Simulation summary

- GaP (space group P3m1), Si substituting for Ga, under +0.75% of biaxial strain in the (0001) plane, 1 in 18: HSE06 calculated widest gap near the Fermi level 1.429 eV, calculated gap between filled and empty levels 0.000 eV, largest spin moment on one atom 0.082 μB; vs experiment: undoped GaP (cubic (Td)): band gap = 2.35 eV (single crystal, indirect)
- triclinic hafnium(IV) chloride (HfCl4) (space group P-1, #2), neutral V_{Hf}, supercell size: 30 atoms: PBE+D3(BJ) calculated widest gap near the Fermi level 1.937 eV, calculated gap between filled and empty levels 1.345 eV
- monoclinic Al1 As2 Ga2 Sb1 (space group Cm, #8), Ge_{As} (next to 1 Al and 3 Ga), 12.5% Ge substitution: PBEsol (remark: doubtful: the k-mesh, or the interpolation on it, may be too coarse) calculated widest gap near the Fermi level 0.385 eV
- tetragonal Ba2 O6 Ti1 Zr1 (space group P4mm, #99), neutral V_{O} (next to 2 Zr), supercell size: 40 atoms: LDA (remark: doubtful: the moment doesn't fit the electron count, so bands are partly filled on this k-mesh) calculated widest gap near the Fermi level 1.956 eV, calculated gap between filled and empty levels 0.000 eV; vs experiment: undoped Ba2 O6 Ti1 Zr1 (alloy, Pm-3m): band gap = 3.3 eV (diffuse reflectance)
- rhombohedral S8 Sn3 Ti1 (space group R-3m, #166), In_{Sn}, 1 out of 6: LDA calculated widest gap near the Fermi level 0.290 eV, calculated gap between filled and empty levels 0.000 eV
- 6H-SiC (space group P63mc): PBE calculated widest gap near the Fermi level 2.021 eV, calculated gap between filled and empty levels 2.021 eV; vs experiment: band gap = 2.86 eV (6H, 298 K, indirect)
- willemite-II Si3N4 (space group I-43d): HSE06 calculated widest gap near the Fermi level 5.534 eV, calculated gap between filled and empty levels 5.534 eV; vs experiment: Si3N4 (amorphous): band gap = 5.0 eV (approximate value)
- Ge1 Mn1 P2 Se6, two-dimensional structure: HSE06 calculated widest gap near the Fermi level 2.112 eV, calculated gap between filled and empty levels 2.112 eV, largest spin moment on one atom 4.418 μB